r²SCAN predicts that KSrBi2 [P4/mmm] has an atomic volume of 38.4 Å^3/atom.
r2SCAN+rVV10 gives GdSbTe3 [R3m] an atomic volume of 33.7 Å^3/atom.
r2SCAN+rVV10 gives SbSiTe3 [R-3] an atomic volume of 32.4 Å^3/atom.
r²SCAN gives LiSnTe2 [R-3m] an atomic volume of 27.7 Å^3/atom.
In the lab, SrAl4O7 (C2/c) shows a volume of 13.03 Å³/atom (diffraction). r2SCAN+rVV10 gives SrAl4O7 [C2/c] an atomic volume of 13.0 Å^3/atom.
Experimentally, NiCrO4 (Cmcm) has a volume of 11.57 Å³/atom (diffraction). r²SCAN predicts that NiCrO4 [Cmcm] has an atomic volume of 11.3 Å^3/atom.
r2SCAN+rVV10 predicts that Sc2Rh6B [Fm-3m] has an atomic volume of 13.9 Å^3/atom.
r2SCAN+rVV10 gives cobalt blue (CoAl2O4) an atomic volume of 9.4 Å^3/atom.
Experimentally, GdIr2 (Fd-3m) has a volume of 17.93 Å³/atom (diffraction). r²SCAN gives GdIr2 [Fd-3m] an atomic volume of 18.0 Å^3/atom.
r²SCAN gives CeRh2Au [P4/mmm] an atomic volume of 17.4 Å^3/atom.
PBEsol gives SrGdBi [I4/mmm] an atomic volume of 33.5 Å^3/atom.
r2SCAN+rVV10 predicts that Mg4ReIn8Sn3As16 [I-4m2] has an atomic volume of 27.3 Å^3/atom.
r2SCAN+U gives Ni7O8 [Fm-3m] an atomic volume of 9.5 Å^3/atom.
In experiments on GaSe (P63/mmc), the volume is 24.24 Å³/atom (diffraction). rev-vdW-DF2 predicts that 2H beta-gallium monoselenide has an atomic volume of 25.1 Å^3/atom.
r2SCAN+rVV10 predicts that CaB2C2 [I4/mcm] has an atomic volume of 10.5 Å^3/atom.
r²SCAN predicts that Mg31Ru32GaP32 [Cm] has an atomic volume of 14.6 Å^3/atom.